Calculated properties

BaSnTi2O6 (P4/mmm) by PBE0 -> calculated smallest direct gap 3.288 eV
HfGeSiN4 (Cm) by PBE0@PBE -> calculated smallest direct gap 2.283 eV
LiNa2CuSe2 (P-6m2), -0.5% biaxial strain in the (0001) plane by PBEsol0 -> calculated smallest direct gap 2.157 eV
Pt2Ni2SiGe3 (Pm), -1.5% biaxial strain in the (001) plane by GGA-PBEsol -> lattice constant a 5.365 Å, lattice constant b 3.498 Å, lattice constant c 6.046 Å, density 11.03 g/cm³, mean distance to the nearest neighbour 2.357 Å, shortest distance from Ge to its first shell of neighbours 2.305 Å
CdI2-type MgBr2, (0001) plane strained biaxially by -1% by PBE+D3(BJ) -> lattice constant a 3.776 Å, lattice constant c 6.300 Å, density 3.930 g/cm³, mean distance to the nearest neighbour 2.660 Å, shortest distance from Br to its first shell of neighbours 2.660 Å, longest distance from Br to its first shell of neighbours 2.660 Å [measured: unstrained MgBr2 (P-3m1): a = 3.81, c = 6.26 Å (powder X-ray diffraction), density 3720 kg/m³ (298 K)]
CuGaF4 (R-3m), on the lattice of CuInF4 by GGA-PBEsol -> mean distance to the nearest neighbour 2.089 Å, mean distance from the Ga site to its 8 nearest neighbours 2.147 Å
ZrS2, nanosheet, -1.5% uniaxial strain along the shortest lattice vector by PET-MAD-S 1.6 (machine-learned potential) -> lowest optical phonon at the zone centre (negative if imaginary) 164.3 cm⁻¹
Hg2SeTe (P-4m2), -1.5% uniaxial strain along [001] by GGA-PBE -> energy relative to the unstrained cell 0.473 meV/atom, uniaxial stress, positive in tension -0.261 GPa
ordered In0.5GaAl0.5O3 (R3), +1.12% [0001]/[11-20] shear strain by MACE-MPA-0 (machine-learned potential) -> energy relative to the unstrained cell 0.295 meV/atom, shear stress 0.811 GPa
hcp Ti by DFT-LDA -> volume 16.1 Å³ per atom [measured: volume 17.64 Å³/atom (diffraction)]
YSc2AlN4 (I4/mmm), under uniaxial strain of -2.4% in the [001] direction by GGA-PBE -> lattice constant a 4.646 Å, lattice constant c 8.620 Å, density 4.673 g/cm³, mean distance to the nearest neighbour 2.109 Å, shortest distance from Y to its first shell of neighbours 2.323 Å, longest distance from Y to its first shell of neighbours 2.334 Å
ordered Si3.5Ge0.5C3 (Cm) by AM05 -> density of states within about 0.4 eV of the Fermi level 0.131 states/eV per atom